DFT results

We ran r²SCAN on Mg1 O2 Zn1 (space group C2/m) (-3% [010] uniaxial strain, lateral dimensions fixed) and found that its energy relative to the unstrained cell is 9.620 meV/atom and its uniaxial stress, positive in tension is -10.94 GPa.
We ran r²SCAN on Ag1 In1 Sn2 (space group P4/mmm) (shear strain of +4.5% between the [100] and [001] directions) and found that its mean distance to the nearest neighbour is 3.087 Å, its shortest distance from Ag to its first shell of neighbours is 3.015 Å and its longest distance from Ag to its first shell of neighbours is 3.304 Å.
We ran r²SCAN on Br2 P1 Sb1 Sr4 (space group I-4m2) and found that its lowest optical phonon at the zone centre (negative if imaginary) is 34.58 cm⁻¹, its mean electronic relative permittivity is 5.440 and its long-wavelength refractive index (mean over directions) is 2.332.
When As1 Ca1 Mg2 N1 (space group P4/mmm) is calculated with rVV10, the volume is 17.6 Å³ per atom.
We ran r²SCAN on F3 In1 V1 (space group Pm-3m) and found that its formation energy is -2.52 eV per atom.
When Si (space group Ia-3) (at 3 GPa) is calculated with TPSS, the volume is 17.6 Å³ per atom. Experimentally, Si (Ia-3) at ambient pressure has a volume of 18.26 Å³/atom (diffraction).
When Ag1 In1 Mn1 Te3 (space group P1) is calculated with r²SCAN, the largest spin moment on one atom is 4.461 μB.
When WPt2Cu (space group P4/mmm) (+0.75% biaxial strain in the (100) plane) is calculated with EAM (force field), the volume is 14.8 Å³ per atom.
We ran r²SCAN on LaPdNiP2 (space group I-4m2) and found that its density of states within about 0.2 eV of the Fermi level is 0.344 states/eV per atom, its Drude plasma energy (mean over directions) is 4.049 eV, its Drude plasma energy (in the basal plane) is 3.796 eV, its Drude plasma energy (along c) is 4.511 eV, its resistivity times mean free path, ρλ (mean over directions) is 16.56 10⁻¹⁶ Ω m² and its resistivity times mean free path, ρλ (in the basal plane) is 18.80 10⁻¹⁶ Ω m².
When Cd5 Se3 Te2 (space group Immm) is calculated with GGA-PBEsol, the volume is 24.2 Å³ per atom.
When hcp Au (space group P63/mmc) is calculated with r²SCAN, the resistivity from phonons at 300 K (in the basal plane) is 3.303 μΩ cm, the resistivity from phonons at 300 K (along c) is 3.746 μΩ cm, the electron-phonon coupling constant λ is 0.251 and the electrons' mean free path at 300 K is 25.32 nm. When Au (Fm-3m) is measured, the resistivity is 2.4 μΩ cm (300 K) and the electron–phonon coupling constant is 0.13 (femtosecond pump-probe reflectivity). When Au (fcc, Fm-3m) is measured, the resistivity is 2.2 μΩ cm (300 K).
When In2 Na2 S3 Te1 (space group C2) is calculated with GGA-PBEsol, the transverse speed of sound in a polycrystal is 1.465 km/s and the elastic Debye temperature is 161.0 K.
When InAlGa2TeSe3 (space group Cm) (+1.6% biaxial strain in the (100) plane, other dimensions held) is calculated with HSE06+D3(BJ) (remark: without LO-TO splitting), the highest zone-center phonon frequency is 383 cm⁻¹.
We ran r²SCAN on Hf1 La1 Ni1 (space group P4/nmm) and found that its resistivity times mean free path, ρλ (along c) is 9.487 10⁻¹⁶ Ω m².
When BaMgCu2P2 (space group P-3m1) is calculated with GGA-PBEsol, the bulk modulus is 80 GPa.
When CaRuPtSi2 (space group I-4m2) is calculated with r²SCAN, the density of states within about 0.2 eV of the Fermi level is 0.286 states/eV per atom, the Drude plasma energy (mean over directions) is 4.400 eV, the Drude plasma energy (in the basal plane) is 4.114 eV, the Drude plasma energy (along c) is 4.923 eV, the resistivity times mean free path, ρλ (mean over directions) is 17.05 10⁻¹⁶ Ω m² and the resistivity times mean free path, ρλ (in the basal plane) is 19.06 10⁻¹⁶ Ω m².